First-principles data

MgTeCl6 (R3) was studied in r2SCAN+rVV10, where its calculated density equals 2.89 g/cm^3, its decomposition energy ΔEd (compound minus competing phases) equals 27 meV per atom and its cohesive energy per atom equals 2.83 eV/atom. Lu3Ni2B2N3 (I4/mmm) was studied in DFT (r2SCAN), where its formation enthalpy equals -1.39 eV/atom. HfGeTe (P4/nmm) was studied in DFT (r2SCAN), where its intrinsic resistivity at 300 K equals 27.5 μΩ·cm. Within r2SCAN+rVV10, NaTaTe2 (P63/mmc) is found to have a theoretical minimum direct band gap of 0.97 eV. Within DFT (r2SCAN), Sc2Mg3Ru (P4/mmm) is found to have a volume of 21.0 Å^3/atom. CsH3 (P4/mmm) was studied in hybrid DFT (HSE06), where its volume equals 19.3 Å^3/atom. Within HSE06 with spin-orbit coupling, SrBiO2I (I4mm) is found to have a uniaxial spin fraction at the CB edge (HSE06) of 50 %, a CB-edge spin splitting Δc from HSE06 of 400 meV, a bandgap calculated using HSE06 with SOC of 2.43 eV, a valence-band-edge spin splitting calculated with HSE06 of 0.000 meV, a Rashba spin-orbit coupling parameter at the bottom of the conduction band in HSE06 of 1.80 eV Å and a HSE06 Rashba coefficient αR at the VBM of 0.00 eV Å. Cs2Zn(N3)4 (Pca21) was studied in DFT (r2SCAN), where its volume equals 18.4 Å^3/atom. In experiments on it, the volume is 18.31 Å³/atom (diffraction).